Calculated properties

crystal, space group, case, functional, remark, result, expt.
Ca₂CuO₃, "Immm, orthorhombic", at 10 GPa, WC, -, V/N 11.5 Å3/atom, Ca2CuO3 (Immm) at ambient pressure: volume = 12.56 Å³/atom (diffraction)
Ti₃SnO₈, "P2, monoclinic", +0.75% uniaxial strain along [100], hybrid DFT (HSE06), -, "computed direct gap Eg,dir 4.129 eV", -
ordered Al₀.₅Ga₀.₅P₀.₂₅As₀.₇₅, "F4̄3m, cubic", -, DFT-PBEsol, -, "Hill-averaged Poisson ratio 0.258; hardness (Vickers, empirical estimate) 6.477 GPa; polycrystalline longitudinal sound velocity 5.591 km s⁻¹; vt (polycrystal) 3.192 km s⁻¹; Debye temperature from elastic constants 376.1 K", -
Sc6Bi2SbTe3, C2/m, -3% biaxial strain in the (001) plane, hybrid DFT (HSE06), -, density of states N(E) averaged over approximately EF ± 0.4 eV 0.429 states/eV per atom; strain-induced change in total energy 15.01 meV per atom; mean in-plane stress (negative in compression) -3.103 GPa, -
wurtzite ZnTe, "P6₃mc, hexagonal", -1.6% biaxial strain in the (10-10) plane, CHGNet 0.3.0 (machine-learned potential), -, strain-induced change in total energy 1.949 meV per atom; mean in-plane stress (negative in compression) -0.642 GPa, -
TaMnPd6, P-6m2, -, HSEsol, -, computed energy gap 0.00 eV, -
CaGa₄O₇, "C2/c, monoclinic", -, GFN1-xTB (tight binding), -, V/N 13.3 Å3/atom, volume = 13.36 Å³/atom (diffraction)
Pb4SSe2Te, R3m, -, hybrid DFT (HSE06), -, "computed direct gap Eg,dir 0.912 eV", -
Sc₂Ge₂O₅, "P3̄m1, trigonal", -, DFT (r2SCAN), "doubtful: the k-mesh, or the interpolation on it, may be too coarse", lowest photon energy hν with α ≥ 10 μm⁻¹ 2.493 eV, -
ordered BeSn₀.₅Ge₀.₅Sb₂, "I4̄, tetragonal", -, MACE-MPA-0 (machine-learned potential), -, bulk modulus B0 59 GPa, -
CsNaZn2P2, P4mm, -, DFT (r2SCAN), -, "computed direct gap Eg,dir 0.973 eV", -
C7H5I2NO2, P-1, -, r²SCAN+D3(BJ), -, computed energy gap 2.81 eV, -
Zn₂Ti₂SnO₈, "C2/m, monoclinic", -, DFT-PBEsol, -, heat of formation -2.24 eV/atom, -
C₇H₅IO₂, "P2₁, monoclinic", at 4.5 GPa, r²SCAN+D3(BJ), -, ΔV/V0 -17.14 %, -
TiRh₃, "Pm3̄m, cubic", +3.6% biaxial strain in the (110) plane, DFT (LDA), "doubtful: the k-mesh, or the interpolation on it, may be too coarse", density of states N(E) averaged over approximately EF ± 0.2 eV 1.063 states/eV per atom, -
AuCl₃, "P2₁/c, monoclinic", +0.75% biaxial strain in the (001) plane, rMS-RPBEl, -, lowest photon energy hν with α ≥ 10 μm⁻¹ 1.981 eV; R at 589 nm 26.52 %; refractive index at a wavelength of 589 nm 2.900; 589 nm extinction coefficient 0.760; refractive index at a wavelength of 193 nm 1.649; 193 nm extinction coefficient 0.478, -
ordered Mg₀.₅Cd₀.₅S₀.₇₅Se₀.₂₅, "R3m, rhombohedral", -, hybrid DFT (HSE06), doubtful: it includes the strain energy of another functional's geometry, heat of formation -1.11 eV/atom, -
InGaSTe, Ima2, at 4.5 GPa, TASK, -, computed energy gap 0.41 eV, -
LiGaC, "P6₃/mmc, hexagonal", -, PET-OMAD-S (machine-learned potential), -, V/N 12.3 Å3/atom, -
Ta₂Al₃, "C2/m, monoclinic", -, DFT (r2SCAN), -, density of states N(E) averaged over approximately EF ± 0.2 eV 0.391 states/eV per atom, -
PbTe, "I4/mmm, tetragonal", -, SCAN+rVV10, -, V/N 35.7 Å3/atom, "PbTe (Fm-3m): volume = 33.61 Å³/atom (298 K, diffraction)"
C₂H₄As₄, "Cc, monoclinic", -, TPSSh, -, "computed direct gap Eg,dir 2.281 eV", -
Mg2Sc3AlO8, R-3m, -, DFT (r2SCAN), -, average electron effective mass 1.05 m₀, -
BeAs2, C2/c, at 12 GPa, revTPSS, -, directionally averaged hole effective mass (harmonic mean) 0.165 m₀, -
Hf₄CN₃, "C2/c, monoclinic", +3% shear strain between [010] and [100], LAK, -, density of states N(E) averaged over approximately EF ± 0.4 eV 0.250 states/eV per atom, -
Nb₄Au₃, "P6/mmm, hexagonal", -, DFT-PBEsol, -, density of states N(E) averaged over approximately EF ± 0.2 eV 0.947 states/eV per atom; G_Hill 74.33 GPa; Young's modulus (Voigt–Reuss–Hill average) 198.5 GPa; elastic tensor component C11 296.9 GPa; elastic tensor component C12 189.0 GPa; elastic tensor component C13 119.0 GPa, -
Ba₂IrZnS₆, "Fm3̄m, cubic", -, MACE-MPA-0 (machine-learned potential), -, lowest q = 0 optical phonon frequency ν_opt (minus sign if imaginary) -97.41 cm^-1, -
Sn₂In₂Te₅, "P3m1, trigonal", P3m1 order with 21% unlike pairs, MACE-MPA-0 (machine-learned potential), doubtful: it includes the strain energy of another functional's geometry, heat of formation -0.29 eV/atom, -
A15 Nb3Al, Pm-3n, -, AM05, -, V/N 16.9 Å3/atom, -
ScLuO₃, "R3̄c, rhombohedral", -, DFT (r2SCAN), -, "computed direct gap Eg,dir 3.513 eV", -
CoPdNi₄, "C2/m, monoclinic", +1.5% uniaxial strain along [100], DFT-PBEsol, -, unit cell dimension a 10.95 angstrom; lattice parameter b 2.519 angstrom; lattice parameter c 5.026 angstrom; volumetric mass density 9.855 g/cc; ⟨dNN⟩ 2.456 angstrom; minimum first-shell distance around Pd 2.513 angstrom, -
La₂YLi₃O₆, "C2/m, monoclinic", -, SevenNet-l3i5 (machine-learned potential), without LO-TO splitting, top zone-centre optical mode 842 cm^-1, -